DFT results

scheelite-type CaZnF4, (001) facet, 8.4 Å thick by PBE → calculated lowest direct band-gap energy E_dir 4.981 eV
wurtzite AlN (P63mc), (10-10) surface, 5.4 Å film by PBE+D3 → calculated lowest direct band-gap energy E_dir 2.664 eV; vs observed: bulk AlN (wurtzite, P63mc): band gap = 6.2 eV (300 K, direct)
1T-hafnium diselenide by LDA (remark: doubtful: the gap is so narrow that the bands may be crossed or inverted) → calculated lowest direct band-gap energy E_dir 1.239 eV; vs observed: smallest direct gap = 2.02 eV (1T, reflectivity)
SnGe2O6 (C2/c, No. 15), (001) facet, 5.3 Å thick by PBEsol → calculated lowest direct band-gap energy E_dir 1.504 eV
B2NP (R3m), (11-20) surface, 5.8 Å film by HSE06 → calculated lowest direct band-gap energy E_dir 2.046 eV
monoclinic ZrO2 (P21/c), (010) surface, 13.1 Å film by PBE → calculated lowest direct band-gap energy E_dir 1.971 eV; vs observed: bulk ZrO2 (monoclinic, P21/c): smallest direct gap = 5.3 eV (electron energy loss spectroscopy)
Ga2TeSe (P63mc, No. 186), 2D form, 2-layer by PBE+D3 → calculated lowest direct band-gap energy E_dir 0.973 eV; vs observed: GaTe0.5Se0.5 (alloy, monoclinic, C2/m): band gap = 1.8 eV (nanostructure, photoluminescence)
GeSSe (P2/m), sheet, 3 layers by r2SCAN (remark: doubtful: the gap is so narrow that the bands may be crossed or inverted) → calculated lowest direct band-gap energy E_dir 0.363 eV
B1 lead telluride, (110) facet, 11.6 Å thick by MS2 → calculated lowest direct band-gap energy E_dir 0.518 eV; vs observed: bulk PbTe (rocksalt, Fm-3m): smallest direct gap = 0.32 eV (300 K)
silicon disulfide (SiS2) (P21/c, No. 14), 2D form, 3-layer by PBE+D3 → calculated lowest direct band-gap energy E_dir 3.243 eV
A-type Y2O3 (P-3m1), (0001) surface, 5.9 Å film by r2SCAN → calculated lowest direct band-gap energy E_dir 4.720 eV; vs observed: bulk Y2O3 (Ia-3): band gap = 5.8 eV
SrCd2As2 (P-3m1), (0001) surface, 14.7 Å film by revTPSS → calculated lowest direct band-gap energy E_dir 0.412 eV
KAlTe2 (I4/mcm, No. 140), (101) facet, 5.3 Å thick by HSE06@PBE → calculated lowest direct band-gap energy E_dir 3.132 eV
GaAlO3 (R3m, No. 160) by HSE06@PBE → calculated lowest direct band-gap energy E_dir 4.684 eV; vs observed: GaAlO3 (alloy, R-3c): band gap = 6.45 eV (film, XPS energy-loss onset)
yttrium niobate (YNbO4) (P21, No. 4), (001) facet, 15.8 Å thick by PBE → calculated lowest direct band-gap energy E_dir 2.833 eV; vs observed: bulk YNbO4 (monoclinic fergusonite, C2/c): band gap = 4.55 eV (powder, UV-vis diffuse reflectance)
GaAl4As5 (R3m) by PBE → calculated lowest direct band-gap energy E_dir 1.122 eV
Al5P3As2 (Imm2, No. 44) by HSEsol → calculated lowest direct band-gap energy E_dir 2.125 eV
hexagonal Rb3Sb (P63/mmc), (0001) surface, 5.6 Å film by PW91 → calculated lowest direct band-gap energy E_dir 0.825 eV; vs observed: Rb3Sb (cubic, Li3Bi type, Fm-3m): band gap = 1.0 eV (p-type)
CsSbF6 (R-3) by HSE06@PBE → calculated lowest direct band-gap energy E_dir 7.929 eV
Ga2NP (Pmn21, No. 31), (100) facet, 7.0 Å thick by HSE06 → calculated lowest direct band-gap energy E_dir 2.963 eV
Al4P2AsSb (Cm, No. 8), (010) facet, 10.1 Å thick by HSE06@PBE → calculated lowest direct band-gap energy E_dir 1.540 eV
aluminum oxide (Al2O3), (100) thin film, ~12 Å thick by PBEsol → calculated lowest direct band-gap energy E_dir 4.330 eV
LaZnSbO, (100) thin film, thickness t ≈ 8 Å (ordered-cell indices), P substitution at the outermost Sb sites by HSE06 → calculated lowest direct band-gap energy E_dir 1.407 eV
3R-tungsten disulfide (R3m, No. 160) by HSE06@PBE → calculated lowest direct band-gap energy E_dir 2.404 eV; vs observed: smallest direct gap = 2.06 eV (3R, 77 K, A exciton transition energy, exciton binding not added)
cubic KBH4 (F-43m) by LDA → calculated lowest direct band-gap energy E_dir 5.679 eV
In2Ga2AlP5 (R3m, No. 160), (11-20) facet, 4.0 Å thick by PBE → calculated lowest direct band-gap energy E_dir 2.067 eV
α-germanium telluride, (11-20) facet, 10.4 Å thick by LDA → calculated lowest direct band-gap energy E_dir 0.799 eV
In3PAs2 (P3m1), (11-20) surface, 4.3 Å film by HSEsol → calculated lowest direct band-gap energy E_dir 2.332 eV; vs observed: bulk In3PAs2 (alloy, F-43m): band gap = 0.7 eV (0 K, transmission edge and photoluminescence)
chalcopyrite CuInS2 (I-42d), (110) surface, 7.8 Å film by LDA → calculated lowest direct band-gap energy E_dir 0.699 eV; vs observed: bulk CuInS2 (chalcopyrite, I-42d): band gap = 1.53 eV (300 K)
cesium hexabromoplatinate (Cs2PtBr6), (110) thin film, roughly 8 Å in thickness, outermost Br sites occupied by I by HSE06 → calculated lowest direct band-gap energy E_dir 1.826 eV
zirconium titanate (ZrTiO4) (Pmc21, No. 26) by PBEsol → calculated lowest direct band-gap energy E_dir 3.119 eV; vs observed: ZrTiO4 (alloy, Pbcn): band gap = 3.65 eV (diffuse reflectance at room temperature)
ScCu2GaO4 (P-3m1, No. 164), (11-20) facet, 4.6 Å thick by LDA → calculated lowest direct band-gap energy E_dir 0.884 eV